First-principles data

Within Stillinger-Weber (force field), Cd5S4Se in Imm2 is found to have an atomic volume of 25.4 Å³/atom.

Within MACE-MPA-0 (machine-learned potential), K2Na2OCl2 in I4/mmm, No. 139 is found to have an atomic volume of 26.9 Å³/atom.

In the lab, ZrCo6Ge6 (P6/mmm) shows a volume of 13.32 Å³/atom (diffraction). ZrCo6Ge6 in P6/mmm, No. 191 was studied in WC, where its atomic volume equals 12.9 Å³/atom.

Within MACE-MPA-0 (machine-learned potential), δ-Ni2Al3 in P-3m1 is found to have an atomic volume of 13.9 Å³/atom.

HfZr2CN2 in Imm2 was studied in PET-OMAD-S (machine-learned potential), where its atomic volume equals 12.0 Å³/atom.

VSn3O8 in Immm, No. 71 was studied in DFT (PBEsol), where its atomic volume equals 11.6 Å³/atom.

Within DFT (PBE), ordered Ga0.2Al0.8P in I-4m2, No. 119 is found to have an atomic volume of 20.9 Å³/atom.

ordered MgS0.6Se0.4 in R3m, No. 160 was studied in PET-OMat-S (machine-learned potential), where its atomic volume equals 24.6 Å³/atom.

Mg2CdZn3O6 in Cm, No. 8 was studied in SevenNet-l3i5 (machine-learned potential), where its atomic volume equals 13.0 Å³/atom.

Within DFT-LDA, ZrSnS4 in Imma, No. 74 is found to have an atomic volume of 22.4 Å³/atom.

Within DFT (PBE), MgCd2In2SiO8 in Cm, No. 8 is found to have an atomic volume of 13.1 Å³/atom.

Within MACE-MPA-0 (machine-learned potential), ordered Zn0.5Cd0.5S0.75Se0.25 in Amm2, No. 38 is found to have an atomic volume of 23.9 Å³/atom.

ordered ZnTe0.75S0.25 in P-43m, No. 215 was studied in PBE+U+D3(BJ), where its atomic volume equals 26.0 Å³/atom.

Experiment gives PbTiO3 (P4mm) a volume of 12.66 Å³/atom (90 K, diffraction). Within r2SCAN meta-GGA, tetragonal PbTiO3 in P4mm, No. 99 is found to have an atomic volume of 13.2 Å³/atom.

ordered InGa0.5Sc1.5AsN4 in Pm, No. 6 was studied in DFT (PBEsol), where its atomic volume equals 14.0 Å³/atom.

In experiments on AlSb (F-43m), the volume is 28.86 Å³/atom (diffraction). Within RPBE+D3, AlSb in F-43m, No. 216 is found to have an atomic volume of 29.7 Å³/atom.

When Si (Fd-3m) is measured, the volume is 20.02 Å³/atom (298 K, diffraction). Within DFT-LDA, diamond cubic Si in Fd-3m, No. 227 is found to have an atomic volume of 19.6 Å³/atom.

ordered Ga0.5Al0.5P in R3m, No. 160 was studied in DFT (PBE), where its atomic volume equals 20.9 Å³/atom.

Al4B4N4SbAs3 in P-6m2, No. 187 was studied in PET-MAD-S 1.6+D3(BJ) (machine-learned potential), where its atomic volume equals 16.4 Å³/atom.

ordered Si0.375Ge0.625 in P-43m, No. 215 was studied in PET-OMat-S (machine-learned potential), where its atomic volume equals 22.4 Å³/atom.

AuCuSn2 in P312, No. 149 was studied in DFT (PBEsol), where its atomic volume equals 20.4 Å³/atom.

Within DFT-LDA, Sn2SeS in P4/mmm is found to have an atomic volume of 24.2 Å³/atom.

In experiments on ZnGeAs2 (I-42d), the volume is 22.40 Å³/atom (diffraction). chalcopyrite ZnGeAs2 was studied in DFT (PBE), where its atomic volume equals 23.5 Å³/atom.

Within DFT-LDA, In3Ga2AlSb6 in Pm, No. 6 is found to have an atomic volume of 30.8 Å³/atom.

Within PET-OMat-S (machine-learned potential), MnFe2 in Fmmm, No. 69 is found to have an atomic volume of 11.2 Å³/atom.

Zr2Ir in I4/mcm, No. 140 was studied in PET-OMAD-S (machine-learned potential), where its atomic volume equals 19.6 Å³/atom.

YInAsBr3 in Pmmm, No. 47 was studied in DFT (PBEsol), where its atomic volume equals 30.2 Å³/atom.

Experiment gives CaZrO3 (Pnma) a volume of 12.87 Å³/atom (diffraction). orthorhombic CaZrO3 in Pnma was studied in SevenNet-0 (machine-learned potential), where its atomic volume equals 13.3 Å³/atom.

ordered SrZr0.5Ti0.5O3 in I4/m, No. 87 was studied in r²SCAN+D3(BJ), where its atomic volume equals 12.8 Å³/atom.

L10 NiPd in P4/mmm, No. 123 was studied in PET-OMat-S (machine-learned potential), where its atomic volume equals 13.2 Å³/atom.

Experimentally, Se (P21/c) has a volume of 29.25 Å³/atom (150 K, diffraction). Within optB88-vdW, Se in C2 is found to have an atomic volume of 26.9 Å³/atom.

As measured, ReSTe (F-43m) has a volume of 21.19 Å³/atom (diffraction). Within DFT (PBE), ReSTe in F-43m, No. 216 is found to have an atomic volume of 21.9 Å³/atom.